Computed values

We ran PBEsol on HfSiO4 (Cmmm) and found that its volume per atom is 10.1 A^3/atom. Experiment gives HfSiO4 (I41/amd) a volume of 10.73 Å³/atom (diffraction). When GaAl5Sb3As3 (Pm) (+1.5% uniaxial strain along [001]) is calculated with HSE06@PBE, the calculated direct band gap is 1.139 eV. We ran rVV10 on ordered W0.5Mo0.5Te2 (#59) (uniaxial strain ε = -0.75% along [001]) and found that its minimum optical phonon frequency ω_min at the Γ point (imaginary modes negative) is 21.81 cm^-1. We ran HSE06 on CdI2-type SnSe2 (remark: doubtful: the step to a band edge, which was taken from another method's bands, may not hold here) and found that its calculated band-gap energy is 0.79 eV. In the lab, SnSe2 (P-3m1) shows a band gap of 1.0 eV (1T layered hexagonal (trigonal), optical absorption).